Q: What does MGGAC give for MnS (manganous sulfide) (I-4m2)?
A: The maximum local spin moment is 4.406 μB.
As measured, MnS (Fm-3m) has an ordered moment of 4.54 μB (powder, for Mn, 4.2 K, neutron diffraction).

Q: What does r²SCAN give for ZnVSrF<sub>6</sub> (P312)?
A: The maximum local spin moment is 2.430 μB.

Q: What does r2SCAN+SOC give for MnK<sub>2</sub>Cl<sub>4</sub>Br<sub>2</sub> (I4/mmm) ((001) biaxial strain, ε = +2.4%)?
A: The maximum local spin moment is 3.138 μB and the max. abs. orbital moment on a single atom is 0.005 μB.

Q: What does AM05 give for CaRuO4 (I41/a)?
A: The maximum local spin moment is 0.675 μB.

Task: estimate the r²SCAN result for VBa<sub>2</sub>O<sub>4</sub> (I4/mmm) ((100) biaxial strain, ε = +3%).
Answer: maximum local spin moment 0.854 μB, strain energy 14.90 meV per atom and mean in-plane stress (negative in compression) 4.835 GPa

Q: What does PBEsol+SOC give for rhombohedral double perovskite NiMnLa<sub>2</sub>O<sub>6</sub>?
A: The maximum local spin moment is 2.852 μB and the max. abs. orbital moment on a single atom is 0.124 μB.
In experiments on NiMnLa2O6 (double perovskite), the ordered moment is 3 μB (ceramic, for Mn, neutron diffraction).

Task: estimate the PBEsol result for CrAuS2 (R-3m).
Answer: maximum local spin moment 2.671 μB

Task: estimate the r²SCAN result for Mn<sub>4</sub>MgSe<sub>2</sub>Te<sub>3</sub> (I-4m2).
Answer: maximum local spin moment 4.627 μB

Task: estimate the PBEsol+SOC result for Zn5NiO6 (C2/m).
Answer: maximum local spin moment 1.507 μB and max. abs. orbital moment on a single atom 0.141 μB

Q: What does PBEsol+SOC give for RuLi<sub>2</sub>Br<sub>6</sub> (R-3)?
A: The maximum local spin moment is 1.295 μB and the max. abs. orbital moment on a single atom is 0.246 μB.

Q: What does HISS give for L12 NiPt<sub>3</sub> (Pm-3m)?
A: The maximum local spin moment is 1.349 μB.

Q: What does HSE06 give for MoCs<sub>2</sub>OBr<sub>5</sub> (I4mm)?
A: The maximum local spin moment is 0.480 μB.

Q: What does PBEsol+SOC give for RuAg<sub>2</sub>Br<sub>6</sub> (R-3)?
A: The maximum local spin moment is 0.980 μB and the max. abs. orbital moment on a single atom is 0.159 μB.

Task: estimate the r²SCAN result for CaMnF6 (R-3) (+1.5% biaxial strain in the (0001) plane, other dimensions held) (remark: doubtful: it relaxed to a cell whose proportions differ from the given one's by over 8%).
Answer: maximum local spin moment 2.569 μB, strain energy 0.448 meV per atom and mean in-plane stress (negative in compression) 0.320 GPa

Q: What does r²SCAN give for ilmenite-type NiMnO<sub>3</sub> ((0001) biaxial strain, ε = -3%)?
A: The maximum local spin moment is 2.478 μB, the strain energy is 22.36 meV per atom and the mean in-plane stress (negative in compression) is -13.16 GPa.
In the lab, unstrained NiMnO3 (R-3) shows an ordered moment of 2.2 μB (for Mn, neutron diffraction).

Q: What does rMS-RPBEl give for Fe<sub>2</sub>P<sub>2</sub>O<sub>7</sub> (iron(II) diphosphate) (C2/m)?
A: The maximum local spin moment is 3.676 μB.

Task: estimate the DD-RSH-CAM result for GdOH (P4/nmm).
Answer: maximum local spin moment 6.990 μB

Task: estimate the PBEsol+SOC result for Co<sub>6</sub>VTiSc<sub>4</sub> (C2/m) (remark: doubtful: the result may owe much to the strain of another method's geometry).
Answer: maximum local spin moment 0.802 μB

Q: What does r2SCAN+rVV10 give for Cs2KCuF6 (Fm-3m) (-2.4% biaxial strain in the (111) plane)?
A: The maximum local spin moment is 1.232 μB, the strain energy is 4.500 meV per atom and the mean in-plane stress (negative in compression) is -1.756 GPa.

Task: estimate the HSE06 result for Ba2CoGe (Cm) (remark: doubtful).
Answer: maximum local spin moment 2.021 μB

Task: estimate the r²SCAN result for Mn<sub>4</sub>ZnS<sub>2</sub>Te<sub>3</sub> (R3m) (at the lattice parameters of ZnCd<sub>4</sub>S<sub>2</sub>Te<sub>3</sub>).
Answer: maximum local spin moment 4.647 μB

Task: estimate the HSE06 result for Mn<sub>2</sub>CaP<sub>2</sub> (P-3m1) (-0.75% uniaxial strain parallel to [0001]).
Answer: maximum local spin moment 4.517 μB
In the lab, unstrained Mn2CaP2 (P-3m1) shows an ordered moment of 4.2 μB (single crystal, for Mn, 6 K, single-crystal neutron diffraction).

Q: What does optB88-vdW give for NiCuBa<sub>2</sub>O<sub>4</sub> (C2/m) ((001) biaxial strain, ε = -1%)?
A: The maximum local spin moment is 0.445 μB.

Task: estimate the PBEsol result for BaSrCaFeO5 (Imm2) (at 8 GPa) (remark: doubtful).
Answer: maximum local spin moment 1.804 μB

Q: What does LDA give for NiRbCsO<sub>2</sub> (Cmcm)?
A: The maximum local spin moment is 1.086 μB.

Q: What does PBEsol give for LiLa2RuO6 (P21/c) (remark: not the ground state)?
A: The maximum local spin moment is 1.863 μB.
Experiment gives LiLa2RuO6 (P21/c) an ordered moment of 2.2 μB (powder, for Ru, neutron diffraction).

Q: What does SCAN give for PbAlMn (Pnma)?
A: The maximum local spin moment is 3.703 μB.

Task: estimate the r²SCAN result for BaCrF6 (R-3m) (-0.5% biaxial strain in the (0001) plane).
Answer: maximum local spin moment 1.782 μB, strain energy 0.258 meV per atom and mean in-plane stress (negative in compression) -0.699 GPa

Q: What does PBEsol+SOC give for ErCsS<sub>2</sub> (R-3m)?
A: The maximum local spin moment is 2.607 μB and the max. abs. orbital moment on a single atom is 4.021 μB.

Task: estimate the TASK result for VMg<sub>4</sub>O<sub>5</sub> (I4/m) (remark: not the ground state).
Answer: maximum local spin moment 2.724 μB

Task: estimate the r²SCAN result for NiScF<sub>6</sub> (R-3).
Answer: maximum local spin moment 2.259 μB

Q: What does PBEsol give for SrNi (P63/mmc) (on the lattice of BaNi)?
A: The maximum local spin moment is 0.024 μB.